Simulation summary

Formula & Symmetry & System & Functional & Remark & Result & measured \\
\hline
orthorhombic ordered Ge$_{0.5}$Si$_{0.5}$O$_2$ & Cmmm & biaxially strained by +1.6% in the (001) plane, cell otherwise fixed & PBE & - & energy relative to the unstrained cell 5.897 meV/atom; mean in-plane stress, positive in tension 6.796 GPa & - \\
trigonal ordered Ge$_{0.75}$Si$_{0.25}$ & P3m1 & - & MACE-MPA-0 (machine-learned potential) & - & volume 22.6 Å³ per atom & - \\
cubic indium fluoride & Pm$\bar{3}$m & - & GW (G₀W₀@PBE) & - & computed band gap 7.29 eV & InF3 (R-3c): band gap 8.2 eV \\
cubic AgGaLiPt & F$\bar{4}$3m & - & PBEsol & - & volume 14.7 Å³ per atom & - \\
Mo3WSe8 & Imm2 & +2.4% biaxial strain in the (010) plane & PET-OMat-S+D3(BJ) (machine-learned potential) & - & energy relative to the unstrained cell 14.54 meV/atom; mean in-plane stress, positive in tension 4.758 GPa & - \\
Pb3ZrSn2O9 & Cmmm & - & r2SCAN+rVV10 & doubtful & hole mass (harmonic mean over directions) 0.612 m_e & - \\
BiFeO3 & R3m & - & PBEsol & - & magnetic moment 0.65 μB per atom & BiFeO3 (perovskite): saturation moment per atom 0.01 μB (in a saturating field, 5 K, weak ferromagnetism of canted antiferromagnet, epitaxial film, SQUID magnetometry) \\
tetragonal BaNb$_3$O$_9$Sr$_2$ & P4/mmm & - & MACE-MPA-0 (machine-learned potential) & - & shear modulus (Hill average) 73.65 GPa; Young's modulus (Hill average) 192.5 GPa; elastic constant C11 319.5 GPa; elastic constant C12 90.37 GPa; elastic constant C13 89.16 GPa; elastic constant C33 317.4 GPa & - \\
rhombohedral CdInO$_4$Sc & R3m & - & SevenNet-0 (machine-learned potential) & - & elastic constant C44 26.25 GPa; Poisson's ratio (Hill average) 0.384; longitudinal speed of sound in a polycrystal 5.665 km/s; transverse speed of sound in a polycrystal 2.462 km/s; elastic Debye temperature 341.8 K & - \\
rhombohedral CdFe$_4$Mn$_2$Pb & R$\bar{3}$m & - & MACE-MPA-0 (machine-learned potential) & - & shear modulus (Hill average) 26.39 GPa; Young's modulus (Hill average) 73.30 GPa; elastic constant C11 183.6 GPa; elastic constant C12 84.68 GPa; elastic constant C13 60.49 GPa; elastic constant C33 209.2 GPa & - \\
In2CS & P3m1 & - & LDA & - & formation energy 0.23 eV per atom & - \\
monoclinic ordered Ge$_{0.25}$Si$_{0.75}$O$_2$ & C2/m & - & r2SCAN+D3(BJ) & - & static dielectric constant 11.1 & - \\
wurtzite cadmium telluride & P6$_3$mc & biaxial ε$_∥$ = +3%, (0001) plane & PBE & - & volume 37.7 Å³ per atom & unstrained CdTe (F-43m): volume 34.01 Å³/atom (diffraction) \\
cubic F$_6$NiZr & Fm$\bar{3}$m & - & PBE & - & lattice constant a 8.077 Å; density 3.327 g/cm³; mean distance to the nearest neighbour 2.017 Å & - \\
monoclinic ordered NbAs$_{0.25}$P$_{0.75}$ & C2 & biaxially strained by +2.4% in the (001) plane, cell otherwise fixed & PBEsol & - & density of states within about 0.2 eV of the Fermi level 0.142 states/eV per atom; energy relative to the unstrained cell 25.18 meV/atom; mean in-plane stress, positive in tension 10.25 GPa & - \\
rhombohedral AgF$_3$Li & R3c & - & PET-MAD-S 1.6 (machine-learned potential) & - & volume 12.1 Å³ per atom & - \\